{"formula": "(010)-oriented In5NP3As surface", "sg": "Cm, monoclinic", "case": "4.0 Å thick", "xc": "MS1", "E_vac − E_VBM [eV]": 5.5}
{"formula": "NbOBr2", "case": "Sb substituting for Nb in a sheet, 1 in 8", "xc": "LDA", "E_vac − E_VBM [eV]": 5.4}
{"formula": "(001)-oriented MoTi2 surface", "sg": "I4/mmm, tetragonal", "case": "14.1 Å thick", "xc": "EAM (force field)", "γ_surf [J/m2]": 1.4}
{"formula": "(11-20)-oriented CdNa2STe surface", "sg": "P3m1, trigonal", "case": "6.8 Å thick", "xc": "LDA", "remark": "doubtful: it includes the strain energy of another functional's geometry", "γ_surf [J/m2]": 0.5}
{"formula": "ThSe2Cl2", "sg": "C2/m, monoclinic", "case": "nanosheet, 2-layer", "xc": "HSE12", "electron band mass [m_e]": 1.33}
{"formula": "(110)-oriented Au3TiMg2 surface", "sg": "P4/mmm, tetragonal", "case": "4.5 Å thick", "xc": "PBEsol", "net magnetic moment μ [Bohr magnetons per atom]": 0.2}
{"formula": "Co3Pd2", "sg": "P-6m2", "case": "Ir substituting for Co (site 2 of 4), 16.7% Ir", "xc": "r²SCAN", "density of electronic states g(E) within roughly 0.4 eV on either side of the Fermi level [states/eV per atom]": 0.999, "spin polarisation in the vicinity of the Fermi level [%]": -42.67, "net spin magnetization integrated over the cell [Bohr magnetons]": 11.23, "largest on-site spin moment [Bohr magnetons]": 2.092}
{"formula": "Ac2Mg2Ge2IBr", "sg": "P2/m, monoclinic", "xc": "rev-vdW-DF2", "ρ_calc [g/cm3]": 5.510, "average nearest-neighbor distance [Å]": 2.998, "unit cell dimension a [Å]": 7.899, "lattice constant b [Å]": 4.567, "unit-cell parameter c [Å]": 14.48, "lattice parameter β (conventional cell) [deg]": 99.42}
{"formula": "Cu10PtAg", "sg": "I4/mmm, tetragonal", "xc": "r2SCAN+SOC", "formation energy [eV/atom]": 0.0}
{"formula": "ScHfZr6", "sg": "Amm2", "case": "neutral Zr-on-Sc antisite, 32-atom cell, from the pure elements", "xc": "HSE06", "remark": "doubtful: it includes the strain energy of another functional's geometry", "E_form [eV]": 0.2}
{"formula": "SnTi3", "sg": "Pm-3m, cubic", "xc": "r2SCAN+SOC", "density of electronic states g(E) within roughly 0.4 eV on either side of the Fermi level [states/eV per atom]": 1.345}
{"formula": "AuCsSe3", "sg": "C2/c, monoclinic", "xc": "HSE06", "atomic volume [Å3/atom]": 35, "measured": "volume = 31.67 Å³/atom (diffraction)"}
{"formula": "A15 Mo3Si", "case": "Rh_Mo, 1 out of 24", "xc": "LDA", "remark": "doubtful: it includes the strain energy of another functional's geometry", "ΔE_sub [eV]": 0.8}
{"formula": "ZnNiIrNb", "sg": "I-4m2, tetragonal", "case": "Pt_Ni, 1 out of 8", "xc": "HSE12", "remark": "doubtful: the average over energy may be far from the value at the Fermi level itself, and can even change the other way", "density of electronic states g(E) within roughly 0.4 eV on either side of the Fermi level [states/eV per atom]": 0.165}
{"formula": "MoFe2Al", "sg": "Fm-3m", "case": "(110) surface, 10.2 Å film", "xc": "r²SCAN", "remark": "not the ground state; doubtful", "net magnetic moment μ [Bohr magnetons per atom]": 0.7}
{"formula": "CdZn3Mn3Sc2", "sg": "Cm, monoclinic", "xc": "r²SCAN", "density of electronic states g(E) within roughly 0.4 eV on either side of the Fermi level [states/eV per atom]": 0.606}
{"formula": "Cu2Mg2Ba3Sb4", "sg": "P-3m1, trigonal", "case": "neutral Va_Cu, cell size N_atoms = 44", "xc": "HSE06", "calculated electronic gap between occupied and empty levels [eV]": 0.000}
{"formula": "ordered LaIn0.5Ga0.5", "sg": "P4/mmm, tetragonal", "case": "Zn_Ga, 1 out of 8", "xc": "optPBE-vdW", "density of electronic states g(E) within roughly 0.4 eV on either side of the Fermi level [states/eV per atom]": 0.782}
{"formula": "MoPtNi6", "sg": "Fmmm", "xc": "HISS", "density of electronic states g(E) within roughly 0.4 eV on either side of the Fermi level [states/eV per atom]": 0.518}
{"formula": "AlGaTa4C2", "sg": "P-6m2, hexagonal", "xc": "r²SCAN", "density of electronic states g(E) within roughly 0.2 eV on either side of the Fermi level [states/eV per atom]": 0.325}
{"formula": "(100)-oriented AuNbHf surface", "sg": "P4/nmm, tetragonal", "case": "6.8 Å thick", "xc": "MS0", "remark": "doubtful: it includes the strain energy of another functional's geometry", "γ_surf [J/m2]": 2.3}
{"formula": "CrIr", "sg": "P4/mmm", "case": "(110) surface, 13.1 Å film", "xc": "PBEsol", "remark": "doubtful", "calculated bandgap energy [eV]": 0.0}
{"formula": "Y3Pt2Ni", "sg": "P21/m", "case": "neutral Y vacancy (next to 2 Ni and 5 Pt), 24-atom cell, from the pure elements", "xc": "MACE-MPA-0 (machine-learned potential)", "E_form [eV]": 3.3}
{"formula": "(11-20)-oriented Ni2Pt2Fe surface", "sg": "R3m, rhombohedral", "case": "5.3 Å thick", "xc": "optB88-vdW", "remark": "doubtful: it includes the strain energy of another functional's geometry", "γ_surf [J/m2]": 2.4}
{"formula": "(110)-oriented PbSrSe2 surface", "sg": "P4/mmm, tetragonal", "case": "9.2 Å thick", "xc": "BLYP", "remark": "doubtful: it includes the strain energy of another functional's geometry", "γ_surf [J/m2]": 0.2}
{"formula": "(11-20)-oriented YCaTeSe surface", "sg": "R3m, rhombohedral", "case": "6.3 Å thick", "xc": "PBEsol", "WF [eV]": 2.9}
{"formula": "(10-10)-oriented SnNi surface", "sg": "P6/mmm, hexagonal", "case": "10.6 Å thick", "xc": "PBEsol", "γ_surf [J/m2]": 1.3}
{"formula": "Al3InPAs3", "sg": "Pmm2, orthorhombic", "case": "Ga_Al (site 3 of 3), 1 out of 12", "xc": "r²SCAN", "ΔE_sub [eV]": 0.4}
{"formula": "(100)-oriented Y5TeSe5 surface", "sg": "C2/m, monoclinic", "case": "12.2 Å thick", "xc": "PBEsol", "calculated bandgap energy [eV]": 0.0}
{"formula": "Zr2PbO2", "sg": "I4/mmm", "xc": "HSE06", "formation energy [eV/atom]": -2.2}
{"formula": "(100)-oriented SnLa2O5 surface", "sg": "Pbam, orthorhombic", "case": "9.8 Å thick", "xc": "optB86b-vdW", "calculated lowest direct band-gap energy E_dir [eV]": 2.299}
{"formula": "(101)-oriented RhFeTa4 surface", "sg": "P4/mcc, tetragonal", "case": "3.9 Å thick", "xc": "r²SCAN", "WF [eV]": 4.2}